When YNi2In (space group Pmma) is calculated with r²SCAN, the bulk modulus K is 99 GPa.
When 1H-CaAlSi (space group P-6m2) is calculated with r²SCAN, the bulk modulus K is 61 GPa.
When CdKAs (space group P4/nmm) is calculated with r2SCAN+rVV10, the bulk modulus K is 33 GPa.
We ran r²SCAN on Rh6RuCr2W (space group Amm2) and found that its bulk modulus K is 251 GPa.
In experiments on FeO2H (Pnma), the bulk modulus is 112.3 GPa (powder, energy-dispersive XRD in a multi-anvil press to 7.5 GPa). When FeO2H (space group Pnnm) is calculated with PBE, the bulk modulus K is 159 GPa.
We ran r²SCAN on ScIr2In (space group Fm-3m) and found that its bulk modulus K is 194 GPa.
We ran r2SCAN+rVV10 on Ti5K2O8N2 (space group C2/m) and found that its bulk modulus K is 92 GPa.
We ran r2SCAN+rVV10 on Mg5N2TeCl2 (space group I4/mmm) and found that its bulk modulus K is 42 GPa.